Computed values

formula & symmetry & case & functional & remark & calculated band gap [eV] & measured \\
\hline
ThOTe & P4/nmm & on the r2SCAN structure & PBE0 & it relaxed far from the starting structure & 2.07 & optical gap 1.45 eV (at an unstated temperature, by optical absorption, on a single crystal) \\
Cs₂Hg₃I₈ & Cm, No. 8 & - & HSE06, corrected for spin-orbit coupling & it relaxed far from the starting structure & 2.54 & - \\
rhombohedral BiFeO3 & R3c & - & revPBE & - & 1.19 & - \\
hausmannite (Mn₃O₄) & - & - & BEEF-vdW & - & 0.99 & - \\
Na₂MnGe₂Se₆ & I4/mcm, No. 140 & - & r²SCANh & - & 2.48 & optical gap 1.93 eV (an indirect gap, at an unstated temperature, by UV-vis-NIR spectroscopy) \\
karrooite (MgTi₂O₅) & - & structure from r2SCAN relaxation & LC-ωPBE & - & 9.88 & band gap 3.6 eV (298 K) \\
jalpaite Ag₃CuS₂ & - & structure from r2SCAN relaxation & r²SCANh & - & 1.01 & optical gap 1.05 eV (at room temperature, by diffuse reflectance, on a powder) \\
TlCr₅Se₈ & C2/m, No. 12 & structure from r2SCAN relaxation & r²SCAN0 & - & 1.72 & - \\
ZrSeS & P3m1 & on the r2SCAN+rVV10 structure & HSE06 hybrid DFT & - & 1.32 & ZrSeS (alloy, P-3m1): band gap 1.32 eV (optical absorption) \\
InI & Cmcm, No. 63 & - & r²SCANh & - & 1.94 & - \\
Pb7O4(BO3)Br3 & C2/c & on the r2SCAN structure & G₀W₀@r²SCAN, plus r²SCAN's shift by spin-orbit coupling & - & 3.16 & - \\
Mg2Si & Fm-3m & on the r2SCAN structure & r²SCANh & - & 0.78 & band gap 0.77 eV (extrapolated to 0 K) \\
Tl₃VS₄ & I4̄3m, No. 217 & geometry: r2SCAN-rVV10 & an optimally tuned hybrid with spin-orbit coupling & - & 2.67 & band gap 1.76 eV (cubic, photoconductivity) \\
Tl2TeI6 & P21/c & on the r2SCAN+rVV10 structure & PBE0 & - & 2.68 & optical gap 1.47 eV (optical) \\
Na2In2SiS6 & Cc & on the r2SCAN structure & G₀W₀@r²SCAN & - & 4.17 & band gap 3.27 eV (monoclinic) \\
siderite (FeCO₃) & - & - & B3LYP & - & 3.77 & - \\
tetragonal CsPb₂Br₅ & - & geometry: r2SCAN-rVV10 & G₀W₀@r²SCAN & - & 4.81 & optical gap 3.4 eV (tetragonal layered, single crystal, UV-vis absorption) \\
perovskite PrScO₃ & - & structure from r2SCAN relaxation & DD-r²SCANH & 4f levels left out & 6.94 & band gap 4.74 eV \\
ErAG (Er₃Al₅O₁₂) & - & - & BLYP & 4f levels left out & 4.84 & - \\
Ba2ZnV2O8 & P21/c & on the r2SCAN structure & DD-RSH-CAM with spin-orbit coupling & - & 7.08 & - \\
Be3Al2Si6O18 & P6/mcc & - & r²SCANh & - & 7.06 & band gap 8.9 eV (single crystal, 300 K, estimate from VUV reflection and luminescence excitation spectra) \\
Sm₂O₃ & C2/m, No. 12 & - & AM05 & 4f levels left out & 3.78 & Sm2O3 (B-form, C2/m): optical gap 5.04 eV (film, 298 K, UV absorption edge) \\
orthorhombic NaBF₄ & - & - & r²SCAN0 & - & 11.95 & - \\
EuOs₄Sb₁₂ & Im3̄, No. 204 & - & HSEsol & - & 0.31 & - \\
chalcopyrite CuGaS₂ & - & structure from r2SCAN relaxation & r²SCAN0 & - & 3.10 & band gap 2.43 eV \\
stibnite-type Bi₂S₃ & - & - & r²SCAN, corrected for spin-orbit coupling & - & 1.21 & band gap 1.3 eV (orthorhombic) \\
tetragonal AgInS₂ & - & structure from r2SCAN relaxation & DD-RSH-CAM with spin-orbit coupling & - & 1.94 & band gap 1.87 eV (chalcopyrite, 300 K) \\
Pd₃P₂S₈ & P3̄m1, No. 164 & geometry: r2SCAN-rVV10 & HSE06 hybrid DFT & - & 2.60 & optical gap 2.2 eV (approximate value) \\
CsTmZnTe₃ & Cmcm, No. 63 & - & BEEF-vdW & 4f levels left out & 1.46 & - \\
dolomite CaMg(CO₃)₂ & - & - & vdW-DF2 & - & 5.01 & - \\
ZrS₃ & P2₁/m, No. 11 & - & r²SCANh & - & 2.07 & optical gap 2.17 eV (monoclinic, single crystal, optical transmission) \\
Zn₃In₂S₆ & P3m1, No. 156 & geometry: r2SCAN-rVV10 & LC-ωPBE & - & 5.09 & band gap 2.8 eV (optical absorption) \\